## ordered ZnS0.5Te0.5(11-20) (P3m1), 4.0 Å film
PBEsol results
ionization energy: 5.9 eV

## ordered Ga0.5Al0.5Sb(11-20) (R3m), 4.3 Å film
PBEsol results
ionization energy: 5.0 eV

## Cs2NaFeF6(110) (Fm-3m), 9.2 Å film
PBEsol results
ionization energy: 5.7 eV

## BP (P6_3/mmc), atomically thin sheet, 4 layers
LDA results
ionization energy: 5.4 eV

## ordered Mg0.5Zn0.5Te(11-20) (R3m), 6.6 Å film
HSE06@PBE results
ionization energy: 5.9 eV

## ordered InP0.5Sb0.5(11-20) (P3m1), 17.8 Å film
PBEsol results
ionization energy: 4.6 eV

## alpha-quartz SiO2(10-10) (P3_121), 10.0 Å film
HSE06 results
ionization energy: 9.1 eV
measured: SiO2 (amorphous): ionisation energy = 9.4 eV

## ScBi3S2Se2Te2, atomically thin sheet
PBEsol results
remark: doubtful
ionization energy: 6.0 eV

## GaTe (R3m), sheet, 2 layers
PBE+D3(BJ) results
remark: doubtful
ionization energy: 4.9 eV
measured: GaTe (C2/m): ionisation energy = 4.95 eV

## TlBiSe2 (R-3m), (11-20) surface, 8.6 Å film
PBEsol results
ionization energy: 4.8 eV

## HfSnMoS6, atomically thin sheet
revPBE results
ionization energy: 5.6 eV

## Mg2CdO3(010) (Immm), 4.5 Å film
PBE results
ionization energy: 5.1 eV

## HfSSe (P3m1), atomically thin sheet, 3 layers
LDA results
remark: doubtful
ionization energy: 5.7 eV

## RbInTe2(101) (I4/mcm), 5.6 Å film
PBEsol results
ionization energy: 4.4 eV

## Ruddlesden-Popper Ba2SnO4(001), 19.9 Å film
r2SCAN+D3(BJ) results
ionization energy: 3.9 eV

## antifluorite Mg2Ge (Fm-3m), (111) surface, 14.8 Å film
HSE06@PBE results
ionization energy: 3.5 eV

## ScInSb4Se8Br2, atomically thin sheet
r2SCAN results
ionization energy: 5.6 eV

## Sn3CGe2(11-20) (P3m1), 8.1 Å film
PBEsol results
ionization energy: 4.4 eV

## vacancy-ordered double perovskite Cs2SnCl6(111), 6.0 Å film
PBE+D3 results
ionization energy: 6.6 eV

## Nb4SiTe4 (Pbam), atomically thin sheet, 1 layer
optB88-vdW results
ionization energy: 5.0 eV

## Ta2MoO8, atomically thin sheet
r2SCAN results
remark: doubtful
ionization energy: 9.2 eV

## B2NP(11-20) (R3m), 5.8 Å film
revPBE results
ionization energy: 5.3 eV

## MoSeTe (Pnma), atomically thin sheet, 1 layer
r2SCAN+D3(BJ) results
ionization energy: 5.2 eV

## AlTaO4 (Pbcn), (010) surface, 5.6 Å film
PBE results
ionization energy: 7.5 eV

## Ge2Sb4Se3Te5, neutral Te vacancy (site 1 of 5) in a sheet, 28-atom cell
LDA results
remark: doubtful
ionization energy: 5.7 eV

## MgGeBr6 (R3), atomically thin sheet, 2 layers
HSE06 results
ionization energy: 7.9 eV

## norsethite BaMgC2O6(11-20) (R-3m), 5.0 Å film
LDA results
ionization energy: 6.8 eV

## monoclinic GaAlO3 (C2/m), (100) surface, 17.3 Å film
PBE results
ionization energy: 6.7 eV

## scheelite-type PbWO4(001), 6.0 Å film
r2SCAN results
ionization energy: 7.5 eV

## Ta2O5 (Cmmm), (010) surface, 19.7 Å film
LAK results
ionization energy: 5.9 eV

## GeAsSe (Pnna), atomically thin sheet, 3 layers
HSE06+D3(BJ) results
ionization energy: 6.1 eV

## gamma-GaSe (R3m), sheet, 4 layers
revPBE+D3(BJ) results
remark: doubtful
ionization energy: 5.1 eV
measured: GaSe (P-6m2): ionisation energy = 5.4 eV (ultraviolet photoemission in ultrahigh vacuum)